DFT results

formula & symmetry & case & method & mean atomic volume [Å^3/atom] & expt. \\
\hline
trigonal GaAlSbBi & P3m1 & +0.75% biaxial strain in the (0001) plane & DFT-PBE & 32.1 & - \\
B2 RuTa & Pm-3m & - & PW91 & 16.0 & volume = 16.19 Å³/atom (diffraction) \\
rhombohedral AlGaO₃ & R3m & -1% biaxial strain in the (0001) plane & PBE+D4 & 9.7 & - \\
rhombohedral sodium yttrium sulfide & R3̄m & - & SevenNet-l3i5 (machine-learned potential) & 23.0 & volume = 22.49 Å³/atom (302 K, diffraction) \\
rock-salt cadmium(II) sulfide & - & - & DFT-PBE & 20.6 & CdS (F-43m): volume = 24.81 Å³/atom (diffraction) \\
cubic rubidium fluoride & F4̄3m & - & SCAN & 30.0 & RbF (Fm-3m): volume = 22.43 Å³/atom (diffraction) \\
columbite titanium(IV) oxide & - & - & vdW-DF & 10.8 & TiO2 (P42/mnm): volume = 10.38 Å³/atom (diffraction) \\
orthorhombic RuCo₃Si₈ & Cmmm & at 4 GPa & PET-OMAD-S (machine-learned potential) & 12.8 & - \\
HfZr4NbN6 & Cm & -3% biaxial strain in the (001) plane & PET-MAD-S 1.6 (machine-learned potential) & 11.4 & - \\
Ge3SO6 & Cmcm & at 2 GPa & rev-vdW-DF2 & 14.2 & - \\
cubic SnCu₄Mg & F4̄3m & at 16 GPa & DFT-PBEsol & 12.8 & - \\
Hf2WC3 & I4/mmm & - & optB88-vdW & 11.7 & - \\
Pd2Ag7Cu3Sn4 & Pm & -1.2% uniaxial strain along [001] & PET-OMat-S (machine-learned potential) & 17.7 & - \\
orthorhombic ordered Ta₀.₅Nb₀.₅P & Imm2 & +1% uniaxial strain along [010] & DFT-PBE & 16.0 & - \\
rock-salt hafnium(IV) carbide & Fm3̄m & - & AM05 & 12.2 & - \\
A-type scandium(III) oxide & - & - & DFT-r2SCAN & 11.1 & Sc2O3 (Ia-3): volume = 11.80 Å³/atom (diffraction) \\
orthorhombic AlInAsSb & Pmm2 & +2.4% uniaxial strain along [001] & SCAN & 28.7 & - \\
trigonal ordered GaP₀.₅As₀.₅ & P3m1 & - & CHGNet 0.3.0+D3(BJ) (machine-learned potential) & 21.3 & - \\
hcp metallic silver & P6₃/mmc & - & revPBE+D3(BJ) & 16.7 & volume = 17.81 Å³/atom (diffraction) \\
tetragonal Ti₂CaPbO₆ & P4/mmm & at 8 GPa & SevenNet-0 (machine-learned potential) & 11.6 & - \\
monoclinic ordered NiSi₀.₂₅Ge₀.₇₅ & Pm & -1% uniaxial strain along [010] & DFT-r2SCAN & 12.9 & - \\
Ni4Ti3Al & Im-3m & - & DFT-PBE & 13.3 & - \\
rhombohedral Cu₃Co & R3̄m & -1.5% biaxial strain in the (11-20) plane & vdW-DF2 & 12.5 & - \\
SnCdSeTe & R3m & - & PBE+D3(BJ) & 32.6 & - \\